{"compound": "BaMgGa3", "space_group": "I-4m2", "method": "r²SCAN", "cell parameter a [Å]": 4.544, "unit-cell parameter c [Å]": 11.46}
{"compound": "AuSnBi", "space_group": "F-43m", "system": "neutral Au_Sn defect, 24 atoms/cell", "method": "PBEsol", "near-Fermi-level density of states (DOS, window half-width ≈ 0.4 eV) [states/eV per atom]": 0.464}
{"compound": "Ba3Sr3Ca8", "space_group": "P-1", "system": "neutral V_Ca defect (next to 2 Ba, 6 Ca and 4 Sr), 28 atoms/cell", "method": "HSE06", "near-Fermi-level density of states (DOS, window half-width ≈ 0.4 eV) [states/eV per atom]": 1.065}
{"compound": "Ba4Ti4P7N", "space_group": "I-42m", "method": "LDA", "remark": "doubtful: it includes the strain energy of another functional's geometry", "ΔHf [eV per atom]": -1.18}
{"compound": "Al(1 1 0)", "space_group": "I4/mmm", "system": "16.0 Å thick", "method": "AM05", "electron work function [eV]": 4.05, "experiment": "Al (fcc, Fm-3m): work function 4.28 eV ((110) face)"}
{"compound": "LiBaAs", "space_group": "P-6m2", "method": "r²SCAN", "theoretical widest gap in the density of states around EF [eV]": 0.995, "theoretical occupied-unoccupied gap [eV]": 0.995}
{"compound": "Pb2CdS3(1 0 0)", "space_group": "Imm2", "system": "4.2 Å thick", "method": "r²SCAN", "ionization potential [eV]": 5.31}
{"compound": "La2Cu3Ga6", "space_group": "P31m", "method": "HSE06", "near-Fermi-level density of states (DOS, window half-width ≈ 0.4 eV) [states/eV per atom]": 0.447}
{"compound": "BaGa2Se2Te2", "space_group": "Cccm", "system": "neutral Te_Ga defect, 42 atoms/cell", "method": "r²SCAN", "mean outward NN displacement Δr around the defect [Å]": 0.278, "largest atomic shift in the host crystal [Å]": 0.618}
{"compound": "Sr2Cu2Zn", "space_group": "Immm", "method": "r2SCAN+SOC", "near-Fermi-level density of states (DOS, window half-width ≈ 0.2 eV) [states/eV per atom]": 0.477}
{"compound": "Ba5SrS6", "space_group": "C2/m", "method": "PBE0-1/3+SOC", "theoretical energy band gap [eV]": 4.35}
{"compound": "MoOI3Cl", "space_group": "Cm", "method": "LDA", "near-Fermi-level density of states (DOS, window half-width ≈ 0.4 eV) [states/eV per atom]": 0.463}
{"compound": "YFe6Si6(10-11)", "space_group": "P6/mmm", "system": "11.1 Å thick", "method": "r²SCAN", "⟨dNN⟩ [Å]": 2.439, "height difference between the highest and lowest nuclei in the film [Å]": 10.21, "shortest interatomic distance [Å]": 2.368}
{"compound": "LaRh2P2", "space_group": "P4/nmm", "system": "neutral V_La defect, 40 atoms/cell", "method": "AM05", "near-Fermi-level density of states (DOS, window half-width ≈ 0.4 eV) [states/eV per atom]": 0.583}
{"compound": "SrAl4O7", "space_group": "C2/c", "system": "Te_Al defect (site 1 of 2), 1-in-8 replacement", "method": "r²SCAN", "substitution energy E_sub [eV]": 8.76}
{"compound": "CdSiAs2", "space_group": "P-4m2", "system": "neutral Cd vacancy, 32-atom cell, from the pure elements", "method": "HSE06", "remark": "doubtful: it includes the strain energy of another functional's geometry", "defect formation energy [eV]": 1.31}
{"compound": "Pb4Cd3SeTe6", "space_group": "P-1", "system": "neutral Te_Pb defect (next to 1 Se and 5 Te), relative to the pure elements, supercell of 28 atoms", "method": "r²SCAN", "defect formation energy [eV]": 1.54}
{"compound": "VSi2O6", "space_group": "C2/c", "system": "(001) surface, 10.0 Å film", "method": "r2SCAN+rVV10", "remark": "doubtful: it includes the strain energy of another functional's geometry", "surface energy σ [J/m^2]": 1.82}
{"compound": "Sc3PdNi2(1 1 0)", "space_group": "P4/mmm", "system": "4.5 Å thick", "method": "r²SCAN", "electron work function [eV]": 3.28}
{"compound": "Y3Fe2B2N3", "space_group": "I4/mmm", "method": "PBEsol", "remark": "without LO-TO splitting", "top zone-centre optical mode [cm^-1]": 969}
{"compound": "MgInAl(1 0 0)", "space_group": "P4/nmm", "system": "9.3 Å thick", "method": "r2SCAN+rVV10", "theoretical energy band gap [eV]": 0.00}
{"compound": "Y2Ni2Sn(0 1 0)", "space_group": "Immm", "system": "5.6 Å thick", "method": "HSE12", "remark": "doubtful: it includes the strain energy of another functional's geometry", "surface energy σ [J/m^2]": 1.26}
{"compound": "La2Pd4As3P", "space_group": "P-4m2", "system": "neutral V_Pd defect (site 3 of 3), 40 atoms/cell", "method": "optB88-vdW", "near-Fermi-level density of states (DOS, window half-width ≈ 0.4 eV) [states/eV per atom]": 0.404}
{"compound": "AgGaOS", "space_group": "P21/c", "system": "(001) surface, 11.6 Å film", "method": "LDA", "remark": "doubtful: it includes the strain energy of another functional's geometry", "surface energy σ [J/m^2]": 0.57}